Compound  Space group  System  Functional  Remark  Result  experimental value
HfPtS4  P2/m  (100) plane strained biaxially by -2.4%  rev-vdW-DF2  -  lattice parameter along the a axis 5.861 angstrom; cell length b 3.516 angstrom; length of lattice vector c 5.753 angstrom; crystallographic density D_x 7.032 g/cm^3; mean nearest-neighbour (NN) spacing 2.443 angstrom; minimum first-shell coordination distance d_min of Hf 2.522 angstrom  -
tetragonal BiOBr  P4/nmm  -  PBE+D3(BJ)  -  total (electronic + ionic) dielectric constant 40.1  -
Al2SbAs  P-4m2  -  PBE+D3(BJ)  -  v_t (polycrystal) 2.959 km s⁻¹; elastic-constant Debye temperature T_D 330.8 K  -
PdNi3GeSi3  Pm  -  PET-OMat-S (machine-learned potential)  -  bulk modulus B 149 GPa  -
AuAlTe2  P3m1  -2.4% biaxial strain in the (0001) plane  GGA-PBE  -  electronic DOS in a window of about ±0.2 eV centered on the Fermi energy 0.283 states/eV per atom; mean Fermi velocity ⟨v_F⟩ 3.295 10⁵ m/s  -
GeSi2O6  C222  under 6 GPa  GGA-PBE  -  longest Si bond length in the first coordination shell 1.623 angstrom; relative change in volume ΔV/V_0 -4.997 %  -
Sc2PCl3  P4/mmm  -  MACE-MPA-0 (machine-learned potential)  -  lowest optical phonon frequency at Γ (imaginary shown as negative) -60.17 cm-1  -
Hf2TiSiO8  I-4m2  -  LDA  -  lattice parameter along the a axis 6.618 angstrom; length of lattice vector c 6.110 angstrom; crystallographic density D_x 6.962 g/cm^3; mean nearest-neighbour (NN) spacing 1.771 angstrom; minimum first-shell coordination distance d_min of Ti 1.774 angstrom; longest Ti bond length in the first coordination shell 1.774 angstrom  -
LiZnSn2  P-3m1  -  GGA-PBEsol  -  ΔH_f -0.11 eV per atom  -
Mo2Co3Ni3  P4mm  -  SCAN  -  theoretical E_gap 0.00 eV  -
Sc2TiSiO7  Cm  -  GGA-PBEsol  -  atomic volume 12.2 Å3/atom  -
GeSSe  P3m1  -  PBE+D3(BJ)  -  G_H 22.30 GPa; Hill-averaged Young's modulus 56.37 GPa; C11 128.2 GPa; C12 42.61 GPa; C13 17.91 GPa; C33 32.81 GPa  -
WGeSi  I4mm  -  PET-OMat-S (machine-learned potential)  -  ΔH_f -0.10 eV per atom  -
ordered Hf0.5Ti0.5O2  I-4m2  ε_biax = +1.5% in the (001) plane, all other strains zero  PET-MAD-S 1.6 (machine-learned potential)  -  elastic strain energy 7.967 meV per atom; mean biaxial stress (tension positive) 6.458 GPa  -
VO2  I4/mmm  +1% biaxial strain in the (100) plane  MACE-MPA-0 (machine-learned potential)  -  atomic volume 24.5 Å3/atom  unstrained VO2 (P21/c): volume = 9.84 Å³/atom (diffraction)
Hf6TaB7  C2/m  lattice fixed to that of Hf6TaC7  RPBE  -  electronic DOS in a window of about ±0.4 eV centered on the Fermi energy 0.433 states/eV per atom  -
In2GeSiO7  Cm  -  MACE-MPA-0 (machine-learned potential)  -  G_H 51.87 GPa; Hill-averaged Young's modulus 137.2 GPa; isotropic Poisson ratio (VRH) 0.323; longitudinal acoustic velocity (polycrystalline average) 6.202 km s⁻¹; v_t (polycrystal) 3.172 km s⁻¹; elastic-constant Debye temperature T_D 450.5 K  -
ordered Mg0.5Zn0.5Cl2  C2/m  (100) plane strained biaxially by +0.8%  r²SCAN+D4  doubtful  directionally averaged hole effective mass (harmonic mean) 1.365 m0  -
Ti6VC2N5  R3m  -  GGA-PBEsol  -  electronic DOS in a window of about ±0.4 eV centered on the Fermi energy 0.388 states/eV per atom  -
WCrCuAl5  P4/mmm  -  GGA-PBE  -  crystallographic density D_x 6.321 g/cm^3; mean nearest-neighbour (NN) spacing 2.652 angstrom; lattice parameter along the a axis 3.759 angstrom; length of lattice vector c 8.074 angstrom; average distance from the Cr site to its 12 nearest neighbors 2.653 angstrom  -
Cs2SnClI5  I4mm  -  PET-OMat-S (machine-learned potential)  -  atomic volume 47.3 Å3/atom  -
antiperovskite Sr3PbO  Pm-3m  -  LDA  -  atomic volume 25.8 Å3/atom  volume = 27.32 Å³/atom (diffraction)
B20 cobalt monogermanide  -  -  r²SCAN+rVV10  -  atomic volume 12.0 Å3/atom  -
CdCl2  R-3m  -1% biaxial strain in the (0001) plane  HSE06@PBE  -  theoretical E_g^dir 4.969 eV  unstrained CdCl2 (R-3m): band gap = 6.4 eV (single crystal, near-normal-incidence reflectance)